Computed values

When In2WBr6 (Fm-3m) is calculated with MACE-MPA-0 (machine-learned potential), the volume per atom is 32 Å³/atom. We ran rVV10 on C<sub>31</sub>H<sub>19</sub>N<sub>3</sub> (Cc) (at 4.5 GPa) and found that its m<sub>e</sub>* is 3.70 m₀. When NbMoCu2Al4 (C2) is calculated with r2SCAN+SOC, the ΔH<sub>f</sub> is -0.2 eV per atom. We ran HSE06 on Heusler Co2FeGe (Fm-3m) and found that its mean density of states in a window of roughly ±0.2 eV centred on E<sub>F</sub> is 0.117 states/eV per atom, its spin polarisation of the electronic states near the Fermi level is 99.88 %, its Hill-averaged shear modulus G<sub>H</sub> is 105.5 GPa, its modulus of elasticity (Hill average) is 268.7 GPa, its C11 is 292.4 GPa and its C12 is 149.3 GPa. When V<sub>6</sub>CSb (R-3) is calculated with r2SCAN, the ρ is 6.866 g/cm³, the average nearest-neighbor distance is 2.096 Å, the cell length a is 7.345 Å, the c-axis length is 6.824 Å and the average distance from the V site to the atoms in its nearest-neighbour shell is 2.001 Å. When rocksaline MgMoN<sub>2</sub> (+1% uniaxial strain along [11-20], other dimensions held) is calculated with r2SCAN, the m<sub>e</sub>* is 0.60 m₀. We ran GW (G0W0@PBEsol) on GaAl2PAs2 (Imm2) (-3% biaxial strain in the (100) plane, other dimensions held) and found that its theoretical direct band gap is 2.267 eV. Experimentally, unstrained SiO2 (P42/mnm) has a highest zone-centre phonon of 966.2 cm⁻¹ (Raman). We ran PBEsol on SiO2 (I41/amd) (-1% uniaxial strain along [100]) (remark: without LO-TO splitting) and found that its highest optical phonon frequency at Γ is 1235 cm⁻¹.